Calculated properties

HSE gives Ga2AlN3 (space group I-4m2) a calculated minimum direct band gap of 3.72 eV and a calculated band gap with SOC of 3.71 eV. As measured, Ga2AlN3 (alloy, P63mc) has a band gap of 4.09 eV (film, photoluminescence peak).

r²SCAN gives Lu2Hf3 (space group Cmcm) an atomic volume of 24.6 Å3/atom.

r²SCAN predicts that K2SrCu2Ge2Se6 (space group C2) has a calculated minimum direct band gap of 1.54 eV and a calculated band gap with SOC of 1.52 eV.

G0W0 from r2SCAN, before the exciton gives Zr5O6S4 (space group I4/mmm) a calculated G₀W₀ quasiparticle gap (excitonic effects neglected) of 2.19 eV.

HSE gives ZnBeS2 (space group Pmc2_1) a calculated electronic band gap of 4.36 eV.

r²SCAN predicts that Pt2Cu5 (space group C2/m) has a compression modulus of 191 GPa.

r2SCAN+U gives Mg15V2O18 (space group C2/m) a G of 121 GPa and an elastic modulus of 291 GPa.

HSE gives monoclinic Gd2O3 (space group C2/m) a calculated electronic band gap of 5.35 eV. When it is measured, the optical gap is 5.1 eV (roughly, at an unstated temperature, by electron energy-loss spectroscopy, on a thinned polycrystal).

G0W0 with spin-orbit coupling gives Pb4TeBr6 (space group Imm2) a calculated electronic band gap of 1.89 eV.

HSE predicts that CuCd2GaTe4 (space group I-42m) has a calculated minimum direct band gap of 1.33 eV and a calculated band gap with SOC of 1.06 eV.

GGA-PBEsol gives Rb2MgAlGe2 (space group P-4m2) an E_form of -0.16 eV atom⁻¹.

r2SCAN+rVV10 gives AgIn3Se5 (space group P1) a D_calc of 5.60 g/cc, an E_compound − E_competing phases of 1 meV/atom and an atomisation energy per atom of 3.33 eV atom⁻¹.